Calculations on Fe₃Al₂Sn in P3̄m1 with r²SCAN yield a net magnetic moment of 1.00 μB/atom.
With LDA, we obtain for Ti₃Mn₂Fe in P4/mmm (-1.5% biaxial strain in the (001) plane) a net magnetic moment of 0.00 μB/atom.
With PBEsol, we obtain for LiNiAl₂ in Fm3̄m (on the lattice of LiPtAl2) a net magnetic moment of 0.00 μB/atom.
Calculations on Zr₂VMn in R3̄m with v2-sregTM yield a net magnetic moment of 0.00 μB/atom.
Calculations on ReWSe₂Te₂ in P3m1 with LDA+SOC yield a net magnetic moment of 0.00 μB/atom.
Calculations on manganese diselenide in P3̄m1 (on the lattice of MnS2) with PBEsol+SOC yield a net magnetic moment of 0.83 μB/atom. Experimentally, MnSe2 (P-3m1) has a saturation moment per atom of 1.3 μB (monolayer, film, approximate, MBE-grown on GaSe-seeded GaAs).
With r2SCAN+D3(BJ), we obtain for vanadium ditelluride in P6₃mc a net magnetic moment of 0.45 μB/atom.
With LDA, we obtain for CrMo₂Os₆Si₃ in Immm (on the lattice of CrMo2Fe6Si3) a net magnetic moment of 0.09 μB/atom.
Calculations on ZrRuNiMg in F4̄3m (on the lattice of ZrRuNiIn) with PBEsol yield a net magnetic moment of 0.00 μB/atom.
With r2SCAN+rVV10, we obtain for Heusler TaCo₂Al (-2.25% biaxial strain in the (001) plane, other dimensions held) a net magnetic moment of 0.50 μB/atom. When unstrained TaCo2Al (L2_1, Fm-3m) is measured, the saturation moment per atom is 0.375 μB.
Calculations on LiFeO3 in R-3 with mBJ yield a net magnetic moment of 0.00 μB/atom.
Calculations on MnCo2In in Fm-3m with HSEsol yield a net magnetic moment of 1.89 μB/atom.
With PBEsol, we obtain for hexagonal InFeO3 in P63/mmc (remark: not the ground state) a net magnetic moment of 0.54 μB/atom.
Calculations on Co4Ge in I4/m with HSE06 yield a net magnetic moment of 1.41 μB/atom.
With LDA, we obtain for Ni₃AgN in Pm3̄m (-1.5% biaxial strain in the (001) plane) a net magnetic moment of 0.00 μB/atom.
Calculations on NaLaVO₄ in P4/nmm (-2.25% uniaxial strain along [001], other dimensions held) with r²SCAN (remark: not the ground state) yield a net magnetic moment of 0.14 μB/atom.
With r2SCAN+D3(BJ), we obtain for OsNO2F6 in Cmmm (at 6 GPa) a net magnetic moment of 0.30 μB/atom.
With LDA, we obtain for ZrVS4 in Cm (on the lattice of ZrMoS4) a net magnetic moment of 0.17 μB/atom.
Calculations on Dy₄Pt₄BiSb₃ in P4̄3m with HSE06 yield a net magnetic moment of 1.65 μB/atom.
With HSE06, we obtain for Mn₂InGe in I4mm (remark: doubtful: it relaxed to a cell whose proportions differ from the given one's by over 8%) a net magnetic moment of 2.04 μB/atom.
With r2SCAN+rVV10, we obtain for SrCoF₆ in R3̄m a net magnetic moment of 0.62 μB/atom.
Calculations on HfCrSi₂C₄ in P3m1 (on the lattice of HfMoSi2C4) with HSE06 yield a net magnetic moment of 0.25 μB/atom.
Calculations on HfAgNiCu in Pmmm (on the lattice of HfRhNiCu) with r²SCAN yield a net magnetic moment of 0.00 μB/atom.
With HSE06, we obtain for VRuAgZn in F4̄3m a net magnetic moment of 0.49 μB/atom.
Calculations on Sr₂MnO₃ in Immm (+1% uniaxial strain along [010]) with r2SCAN+rVV10 yield a net magnetic moment of 0.59 μB/atom.
With PBEsol+SOC, we obtain for ordered Co₂Ge₀.₅Si₀.₅ in P4/mmm (on the lattice of Pt4GeSi) a net magnetic moment of 0.55 μB/atom.
With r²SCAN, we obtain for CrCo₂Zn in Fm3̄m a net magnetic moment of 0.65 μB/atom.
With r²SCAN, we obtain for MnSi₄ in Im3̄m a net magnetic moment of 0.36 μB/atom.
Calculations on As₂CuO₄ in P4/ncc with HISS (remark: not the ground state) yield a net magnetic moment of 0.14 μB/atom. Experimentally, As2CuO4 (tetragonal trippkeite (schafarzikite type), P42/mbc) has a saturation moment per atom of 0.15 μB (1.85 K, SQUID magnetization).
With AM05+U+SOC, we obtain for BaMn2As2O in P4/mmm a net magnetic moment of 0.00 μB/atom.
With rVV10+SOC, we obtain for Fe₂CuAl₃ in P4/mmm a net magnetic moment of 0.00 μB/atom.
Calculations on BaMn₂Sb₂O in P4/mmm (on the lattice of BaMn2As2O) with LDA yield a net magnetic moment of 0.00 μB/atom.